First-principles data

## KAu3S2 (R-3m)
HSEsol results
theoretical E_gap: 2.19 eV

## Cs2PdClF5 (I4mm)
DFT-r2SCAN results
theoretical E_gap: 2.35 eV

## monoclinic Ca(BF4)2 (calcium tetrafluoroborate) (P2_1)
DFT-HSE06 results
theoretical E_gap: 10.78 eV

## monoclinic BaZnP2O7 (barium zinc pyrophosphate) (C2)
DD-r²SCANH with spin-orbit coupling results
theoretical E_gap: 8.58 eV

## tetragonal PaPt2AlSi (P4/nmm)
DFT-r2SCAN results
theoretical E_gap: 0.00 eV

## rhombohedral silver bismuth selenide (R-3m)
DFT-HSE06 results
theoretical E_gap: 0.69 eV
experimental value: AgBiSe2 (P-3m1): band gap 0.6 eV (at an unstated temperature)

## monoclinic POI3 (P2_1/m)
optB86b-vdW results
theoretical E_gap: 1.55 eV

## tetragonal TaVO4 (I4_1md)
r²SCAN+rVV10 results
theoretical E_gap: 0.44 eV